| Compound | Symmetry | Functional | Cell volume per atom [Å^3/atom] | lab value |
|---|---|---|---|---|
| B3 AlP | - | r²SCAN+rVV10 | 20 | - |
| chiolite (Al3Na5F14) | - | B3LYP | 12 | volume = 11.63 Å³/atom (diffraction) |
| antifluorite Na2S | Fm-3m | revTPSS | 24 | volume = 23.39 Å³/atom (diffraction) |
| K2O2 | Cmce, No. 64 | r2SCAN | 19 | volume = 19.10 Å³/atom (diffraction) |